TaC (P63/mmc); revPBE (remark: doubtful: it includes the strain energy of another functional's geometry); formation energy -0.48 eV per atom [experiment: TaC (phase not stated): formation enthalpy = -144.1 kJ/mol (single crystal, 298.15 K, extrapolated to x = 1 from TaC_x data, oxygen bomb calorimetry)]
InGa2BP4 (P3m1), P3m1 order with 30% unlike pairs; GGA-PBE; volume 19.8 Å³ per atom
monoclinic Li4YNbN4 (P2/m); PET-OMat-S (machine-learned potential); bulk modulus 118 GPa
tetragonal Al2NP (P-4m2); PBE+D3(BJ); formation energy -0.75 eV per atom
monoclinic Al8P3As5 (Pm), -1.2% axial strain in the [001] direction; HSE06@PBE; theoretical smallest direct gap 2.061 eV
trigonal C2Si (P3m1), (0001) biaxial strain, ε = -2.4%; Tersoff (force field) (remark: without LO-TO splitting); highest zone-center phonon frequency 1369 cm⁻¹
monoclinic PtIrNi2Si4 (Pm); vdW-DF2; volume 14.8 Å³ per atom
cubic Fe7Co (Im-3m), (001) biaxial strain, ε = +2.4%; GGA-PBE; net magnetic moment 2.25 μB per atom
tetragonal InAl2 (I4/mmm); DFT-LDA; formation energy 0.12 eV per atom
rhombohedral CaZrBi2 (R-3m); MACE-MPA-0 (machine-learned potential); volume 30.2 Å³ per atom
tetragonal LiBiO2 (P4mm); revPBE+D3(BJ) (remark: doubtful: the cell is unstable against strain in DFT); elastic constant C11 119.7 GPa; elastic constant C12 128.9 GPa; elastic constant C13 14.71 GPa; elastic constant C33 63.95 GPa; elastic constant C44 9.08 GPa
tetragonal Au2GaAlS4 (I-4), at 6 GPa; GGA-PBE; change in volume -6.837 %
rhombohedral Mn2SnTiO6 (R3); PBE+U; theoretical smallest direct gap 1.563 eV
monoclinic Na5MnF8 (C2/m); PBE+U; formation energy -2.92 eV per atom
2H-SiGe; GGA-PBE; shear modulus (Hill average) 55.62 GPa; Young's modulus (Hill average) 133.5 GPa; elastic constant C11 157.9 GPa; elastic constant C12 39.40 GPa; elastic constant C13 23.60 GPa
rhombohedral GaAlO3 (R-3), (10-10) biaxial strain, ε = -1.2%; GGA-PBE; theoretical smallest direct gap 3.985 eV [experiment: GaAlO3 (alloy, R-3c): band gap = 6.45 eV (film, XPS energy-loss onset)]
trigonal Cd4SSeTe2 (P3m1); GGA-PBE; formation energy -0.53 eV per atom
VCr2O6 (P42/mnm); GGA-PBEsol; lattice constant a 4.457 Å; lattice constant c 8.562 Å; density 4.900 g/cm³; mean distance to the nearest neighbour 1.881 Å
monoclinic Pb4Mg4S7Se (Cm); GGA-PBEsol; theoretical band gap 1.28 eV
cubic ZrCu (Pm-3m), (001) biaxial strain, ε = -1.5%; GGA-PBE; volume 17.4 Å³ per atom
triclinic CsSrCl3 (P1), under +2.25% shear between [100] and [010]; GGA-PBE; energy relative to the unstrained cell 0.372 meV/atom; shear stress 0.139 GPa
trigonal Sc2InN3 (P-3m1); DFT-LDA; mean electron effective mass 0.50 electron masses
orthorhombic TaNbN2 (Pmm2); GGA-PBEsol; density 11.77 g/cm³; mean distance to the nearest neighbour 2.209 Å
NiCu2 (Fm-3m); SevenNet-l3i5 (machine-learned potential); formation energy 0.38 eV per atom